DFT results

formula & space group & case & theory & remark & result & measured \\
\hline
IrSc$_4$ & P-1, No. 2 & - & vdW-DF3-opt1 & - & volume 21 Å³/atom & - \\
RhIr$_2$ScB$_2$ & Cmmm, No. 65 & - & r2SCAN+D3(BJ)-ATM & - & volume 13 Å³/atom & - \\
Sn$_2$Pb$_3$S$_3$Se$_2$ & R3m, No. 160 & at a pressure of 1 GPa & r²SCAN & without LO-TO splitting & highest zone-center phonon 233 cm-1 & - \\
In$_3$ZnPTe$_4$ & P1, No. 1 & - & r²SCAN & - & formation energy -0.5 eV/atom & - \\
Ir$_2$SrO$_6$ & P-31m, No. 162 & - & MACE-MPA-0 (machine-learned potential) & - & bulk modulus 83 GPa & - \\
Al$_2$NP & Pmn2$_1$, No. 31 & ε$_{biax}$ = +2% in the (001) plane, all other strains zero & r2SCANh & - & computed smallest direct gap 1.125 eV & - \\
Li2RuBr6 & R-3 & - & r2SCAN+rVV10 & - & largest spin moment on one atom 1.436 μB & - \\
Zn$_2$Hg$_2$CdTe$_5$ & R3m, No. 160 & - & PBEsol & doubtful: differences from other cells or methods may come from unequal k-meshes, smearings or other settings & mean lattice thermal conductivity at 300 K 1.887 W/(m K); lattice thermal conductivity across the c axis at 300 K 2.261 W/(m K); lattice thermal conductivity along the c axis at 300 K 1.139 W/(m K); mean lattice thermal conductivity at 300 K with a single isotope of each element 1.901 W/(m K) & - \\
PbSiGe$_2$ & C2/m, No. 12 & uniaxial [010] strain of +3%, laterally clamped & PET-OMat-S (machine-learned potential) & without LO-TO splitting & highest zone-center phonon 337 cm-1 & - \\
Sn$_2$Zn$_4$Cd$_3$Mg$_3$ & I4/mmm, No. 139 & - & HSE06 & - & computed band gap 0.0 eV & - \\
PbHgSe$_2$ & Cm, No. 8 & at a pressure of 4 GPa & HSE06 & - & computed smallest direct gap 1.466 eV & - \\
TlCaSeI & R3m, No. 160 & - & AK13 & - & hole mass (harmonic mean over directions) 0.620 m_e & - \\
iron monosilicide & P6/mmm, No. 191 & fixed FeGe cell & r²SCAN & without LO-TO splitting & highest zone-center phonon 343 cm-1 & unstrained FeSi (cubic, P213): highest zone-centre phonon 466 cm⁻¹ (single crystal, 20 K, infrared reflectivity with Kramers-Kronig analysis) \\
TiSiO4 & Cmmm & +4.5% shear strain between [010] and [001] & DD-RSH-CAM & - & computed smallest direct gap 3.680 eV & - \\
Hg$_2$SSe & P6$_3$mc, No. 186 & - & PET-OMAD-S (machine-learned potential) & - & formation energy -0.2 eV/atom & - \\
Sc$_3$O$_4$Br & P4/mmm, No. 123 & - & rMS-RPBEl & - & formation energy -2.9 eV/atom & - \\
zinc germanium nitride & I-42d, No. 122 & - & PBEsol & - & volume 11 Å³/atom & ZnGeN2 (Pna21): volume 11.40 Å³/atom (diffraction) \\
FrK3Br4 & Cmmm & on the lattice of FrRb3Br4 & HSE06 & - & mean distance to the nearest neighbour 3.491 Å; mean distance from the K site to its 6 nearest neighbours 3.516 Å & - \\
CuInBr4 & I-4 & - & r²SCAN & - & computed band gap 1.5 eV & - \\
L12 AlPt$_3$ & - & (001) biaxial strain, ε = -3.6% & LDA & - & lowest optical phonon at the zone centre (negative if imaginary) 100.7 cm⁻¹ & - \\
PbCdSr$_2$Te$_4$ & P2/m, No. 10 & - & r²SCAN & doubtful & hole mass (harmonic mean over directions) 0.824 m_e & - \\
BiScSe & P4/nmm, No. 129 & - & r²SCAN & - & density of states within about 0.4 eV of the Fermi level 0.483 states/eV per atom; highest zone-centre vibration of the computed cell 227.6 cm⁻¹ & - \\
CaAl2S4 & I422 & - & DD-r2SCANH & - & computed band gap 5.4 eV & CaAl2S4 (Fddd): optical gap 4.83 eV (at 13 K, by optical absorption, on a single crystal) \\
Be$_3$CdS$_3$Se & Pmm2, No. 25 & +3% strain applied along the [100] axis & HSE06 & - & volume 18 Å³/atom & - \\
cinnabar-type mercury selenide & - & (11-20) biaxial strain, ε = -1.5% & r2SCAN+D3(BJ) & - & lattice constant a 4.280 Å; lattice constant c 9.660 Å; density 8.970 g/cm³; mean distance to the nearest neighbour 2.520 Å; shortest distance from Se to its first shell of neighbours 2.518 Å; longest distance from Se to its first shell of neighbours 2.522 Å & unstrained HgSe (F-43m): density 8.25 g/cm³ (300 K) \\
Cu4S3O & I-42m & at 5 GPa & PBEsol & - & lowest optical phonon at the zone centre (negative if imaginary) 78.92 cm⁻¹ & - \\
K2CaHfS4 & P2/m & - & optB86b-vdW & - & lowest optical phonon at the zone centre (negative if imaginary) 66.08 cm⁻¹ & - \\
GaAgSc & P-6m2, No. 187 & - & PET-MAD-S 1.6 (machine-learned potential) & - & lowest optical phonon at the zone centre (negative if imaginary) 74.86 cm⁻¹ & - \\
Ti2NP & R3m & - & MACE-MPA-0 (machine-learned potential) & - & formation energy -1.4 eV/atom & - \\
Hf2InAl & I-4m2 & - & MACE-MPA-0 (machine-learned potential) & - & bulk modulus 109 GPa & - \\
Zn$_4$HgTe$_5$ & R3m, No. 160 & at a pressure of 2 GPa & Stillinger-Weber (force field) & - & volume 28 Å³/atom & - \\
Cs2PdBr4 & I4/mmm & on the lattice of Rb2PdBr4 & r²SCAN & - & mean distance to the nearest neighbour 2.765 Å; mean distance from the Cs site to its 8 nearest neighbours 3.536 Å & - \\